First-principles data

Formula; Symmetry; System; Functional; Remark; Result; lab value
PbNaF3; Cmcm; -; HSE06 hybrid DFT; -; calculated direct band gap 5.17 eV; -
NbCu4S4Cl; P2_1; -; r²SCAN+rVV10; -; calculated band gap 1.6 eV; -
Li10Ge5IrO18; P1; -; r2SCAN meta-GGA; -; E_coh 4.68 eV atom⁻¹; -
MnMoP; P2_1/m; -; r2SCAN meta-GGA; -; E_f -0.5 eV atom⁻¹; -
SnCo3Ti2; P-3m1; -; r2SCAN meta-GGA; -; atomic volume 14 A^3/atom; -
MgInCl3; P63/mmc; -; HSEsol; -; magnetic moment per atom 0.0 μB/atom; -
BiSnK; P6_3mc; -; r2SCAN meta-GGA; -; E_f -0.4 eV atom⁻¹; -
CsCaCl3 (caesium calcium chloride); R-3c; -; HSE06 hybrid DFT; -; calculated direct band gap 6.87 eV; -
CaAgPO4; P3m1; -; r²SCAN+rVV10; -; magnetic moment per atom 0.0 μB/atom; -
UAsTe; P4/nmm; -; r²SCAN+rVV10; the magnetic order is undecided; magnetic moment per atom 0.8 μB/atom; UAsTe (I4/mmm): saturation moment per atom = 0.43 μB (magnetization)
Sr2FeTaO6; P21/c; -; r²SCAN+U; -; "maximum on-site magnetic moment 4.03 μ_B; magnetisation μ0M 0.00 T; lowest energy among non-FM spin configurations, referenced to FM -23 meV per magnetic atom"; -
K3NiF6 (tripotassium hexafluoronickelate); P2_1/c; -; r²SCAN+U; -; "maximum on-site magnetic moment 0.90 μ_B; magnetisation μ0M 0.00 T"; -
K2PdPt2Se4; Fmmm; -; r2SCAN meta-GGA; -; atomic volume 27 A^3/atom; -
CuRb2Cl3; Pnma; -; HSEsol; -; magnetic moment per atom 0.0 μB/atom; -
Ni2TiMg; Fm-3m; -; r2SCAN meta-GGA; -; magnetic moment per atom 0.0 μB/atom; -
La2MgTiO6; P21/c; -; the Bethe-Salpeter equation (on r²SCAN's bands); -; "lowest singlet exciton binding energy from the Bethe–Salpeter equation 0.778 eV; energy offset ΔE of the lowest optically bright exciton from the lowest singlet state 68 meV; energy of the first non-dark singlet exciton relative to the lowest singlet 0.000 meV; total oscillator strength per unit volume of the lowest-energy bright exciton 0.23 per nm³; oscillator strength f of the lowest-energy bright exciton, maximized over light polarization 0.7 per nm³; exciton singlet–triplet splitting 115.8 meV"; -
perovskite FeRbF3; -; -; r2SCAN meta-GGA; -; E_f -2.7 eV atom⁻¹; -
SnSe; P3m1; -; r²SCAN+rVV10; -; atomic volume 30 A^3/atom; SnSe (Fm-3m): volume = 27.27 Å³/atom (diffraction)
SrBi2O4; C2/m; -; HSE06 hybrid DFT; -; calculated band gap 3.7 eV; -
WHg2S2; P3m1; -; r²SCAN+rVV10; -; magnetic moment per atom 0.0 μB/atom; -
Ni3Co2V4Si3; Amm2; -; r2SCAN meta-GGA; -; compression modulus 205 GPa; -
fcc scandium(III) hydride; -; -; DFT (PBE); -; E_f -0.4 eV atom⁻¹; -
Li3CuMo2O8; R-3m; -; r2SCAN meta-GGA; -; E_f -2.1 eV atom⁻¹; -
BeZnSe2; I-42d; -; r²SCAN with spin-orbit coupling; -; "r2SCAN valence-band split-off energy 0.400 eV; r2SCAN spin splitting at the valence band maximum 1 meV; valence-band-edge Rashba constant calculated with r²SCAN 0.07 eV Å; proportion of spin along one axis at the top of the valence band (r2SCAN meta-GGA) 50 %; overall weight of one spin axis in the VB-edge spin texture with the r2SCAN meta-GGA 50 %"; -
Cr3Fe2S6; P31m; -; DFT (PBE); -; "maximum on-site magnetic moment 2.65 μ_B; magnetisation μ0M 0.13 T; absolute DOS spin polarization at EF 98 %; lowest energy among non-FM spin configurations, referenced to FM -123 meV per magnetic atom"; -
VCr3; Fm-3m; (110) surface; r2SCAN meta-GGA; -; E_vac − EF 4.5 eV; -
Cu3Pt9Fe4; Pm-3m; -; a learned potential, on a structure that the potential relaxed and DFT didn't; -; "volume of the MLFF-optimized structure without DFT optimization 13.89 A^3/atom; energy of formation ΔEf from a machine-learned interatomic potential at the geometry optimized with that potential rather than DFT -0.172 eV atom⁻¹; ΔE_MLIP vs. competing phases (MLIP-relaxed, not DFT-relaxed) 88 meV/atom"; -
Sn2Pd2Sr; I4/mmm; -; r2SCAN meta-GGA; -; atomic volume 24 A^3/atom; -
WNbKO6; P3; -; r2SCAN meta-GGA; -; clamped-ion permittivity ε∞ computed with the r2SCAN functional 3.55; -
Th2LaO4N; R3m; -; HSE06 hybrid DFT; -; calculated direct band gap 4.18 eV; -
Cs2Zn3S4; C222; -; r2SCAN meta-GGA; -; E_f -1.1 eV atom⁻¹; -
Rb2KAgH5; I4/mcm; -; r2SCAN meta-GGA; -; E_f -0.1 eV atom⁻¹; -